Calculated properties

triiron aluminide (space group Fm-3m, no. 225), [110] axis strained uniaxially by +1.5% by PBEsol+SOC => mean density of states in a window of roughly ±0.2 eV centred on E_F 0.890 states/eV per atom, max. atomic spin moment m_s 2.316 Bohr magnetons, largest orbital moment magnitude on any atom 0.062 Bohr magnetons [observed: unstrained Fe3Al (Fm-3m): ordered moment = 2.18 μB (for Fe)]
Y3Ni2Zn3 (space group P-62m, no. 189), in the unit cell of Y3Ni2Ag3 by GGA-PBEsol => mean density of states in a window of roughly ±0.2 eV centred on E_F 0.626 states/eV per atom
CdPt4PdSb (space group P4/mmm, no. 123) by TM => mean density of states in a window of roughly ±0.2 eV centred on E_F 0.374 states/eV per atom
Ti4CN3 (space group Cmmm), -0.8% uniaxial strain along [010] by GGA-PBEsol => mean density of states in a window of roughly ±0.2 eV centred on E_F 0.358 states/eV per atom, strain energy 1.166 meV/atom, longitudinal stress in uniaxial tension (+) or compression (−) -4.595 GPa
Cu5Fe (space group Cmmm, no. 65) by r²SCAN (remark: doubtful: two programs disagree under PBEsol) => mean density of states in a window of roughly ±0.2 eV centred on E_F 0.483 states/eV per atom, max. atomic spin moment m_s 3.126 Bohr magnetons
β′-TiNi2Al by GGA-PBEsol => mean density of states in a window of roughly ±0.2 eV centred on E_F 0.854 states/eV per atom, mean Fermi velocity ⟨v_F⟩ 3.069 10⁵ m/s
WSb2 (space group I4/mcm, no. 140) by r²SCAN => mean density of states in a window of roughly ±0.2 eV centred on E_F 0.623 states/eV per atom, energy relative to the Pnnm phase -24.41 meV/atom
Sr2Pd3AgBi4 (space group P-4m2, no. 115) by r2SCAN+rVV10 => mean density of states in a window of roughly ±0.2 eV centred on E_F 0.400 states/eV per atom
TiFe2Al (space group P4/mmm, no. 123) by WC => mean density of states in a window of roughly ±0.2 eV centred on E_F 1.253 states/eV per atom, mean Fermi velocity ⟨v_F⟩ 1.918 10⁵ m/s, electron spin polarization in an energy window around E_F -18.02 %, max. atomic spin moment m_s 0.129 Bohr magnetons
AgIn (space group P6/mmm) by r²SCAN => mean density of states in a window of roughly ±0.2 eV centred on E_F 0.338 states/eV per atom
TiIrSi (space group P-62m, no. 189) by PBEsol+SOC => mean density of states in a window of roughly ±0.2 eV centred on E_F 0.687 states/eV per atom
Ti5Si (space group R32), at 2.5 GPa by r²SCAN => mean density of states in a window of roughly ±0.2 eV centred on E_F 0.787 states/eV per atom
KOsOBr4 (space group C2/m, no. 12), [001] axis strained uniaxially by -1.6% by r2SCAN+D3(BJ) => mean density of states in a window of roughly ±0.2 eV centred on E_F 0.855 states/eV per atom, strain energy 0.780 meV/atom, longitudinal stress in uniaxial tension (+) or compression (−) -0.536 GPa
Hf2Ni3CuAl2 (space group P3m1, no. 156), pressure: 6 GPa by HSE => mean density of states in a window of roughly ±0.2 eV centred on E_F 0.238 states/eV per atom
Ba2CuPd3Zn4 (space group C222, no. 21) by AM05 => mean density of states in a window of roughly ±0.2 eV centred on E_F 0.458 states/eV per atom
Ti3AuIn2 (space group P4/mmm, no. 123) by TPSS => mean density of states in a window of roughly ±0.2 eV centred on E_F 0.949 states/eV per atom
Sr2Ga2Bi (space group Cmmm), +3% biaxial strain in the (001) plane by MS0 => mean density of states in a window of roughly ±0.2 eV centred on E_F 0.582 states/eV per atom
Co3Ni (space group P-6m2), +0.5% biaxial strain in the (0001) plane by PBEsol+SOC => mean density of states in a window of roughly ±0.2 eV centred on E_F 0.982 states/eV per atom, max. atomic spin moment m_s 1.637 Bohr magnetons, largest orbital moment magnitude on any atom 0.072 Bohr magnetons
Hf2SnO (space group Fdd2), at 8 GPa by vdW-DF2 => mean density of states in a window of roughly ±0.2 eV centred on E_F 0.279 states/eV per atom
Mn2CoFe3 (space group Cmmm) by GGA-PBEsol => mean density of states in a window of roughly ±0.2 eV centred on E_F 1.516 states/eV per atom, electron spin polarization in an energy window around E_F 2.43 %, max. atomic spin moment m_s 1.046 Bohr magnetons
Hf3Ta3In2 (space group I4mm) by r2SCAN+SOC => mean density of states in a window of roughly ±0.2 eV centred on E_F 0.666 states/eV per atom
barium ruthenate (space group P63mc, no. 186) by SOGGA => mean density of states in a window of roughly ±0.2 eV centred on E_F 0.701 states/eV per atom
Ti4RuRh (space group P4/mmm) by AM05 => mean density of states in a window of roughly ±0.2 eV centred on E_F 0.760 states/eV per atom
Mn2Rh3Sb (space group P-3m1, no. 164), (0001) plane strained biaxially by +3% by GGA-PBEsol => mean density of states in a window of roughly ±0.2 eV centred on E_F 0.598 states/eV per atom, electron spin polarization in an energy window around E_F -3.38 %, max. atomic spin moment m_s 3.815 Bohr magnetons, E_MCA (positive: easy axis, negative: easy plane) -0.074 meV/atom, E_MCA/V (easy axis positive) -0.785 MJ/m³, element-resolved orbital moment for the most magnetic element 0.019 Bohr magnetons